Calculated properties

According to HSE06 hybrid DFT, ZnRb4SbCl3 [Pmn21] has a volume of 36.9 Å3/atom. According to r2SCAN meta-GGA, MoWSe4 [Pmma] has a volume of 21.8 Å3/atom. At the r2SCAN meta-GGA level, PbSrCs2F6 [Pc] shows a volume of 21.8 Å3/atom. At the r2SCAN meta-GGA level, Mg3CaSiN4 [I41/a] shows a volume of 12.1 Å3/atom. In the lab, it shows a volume of 12.18 Å³/atom (293 K, diffraction).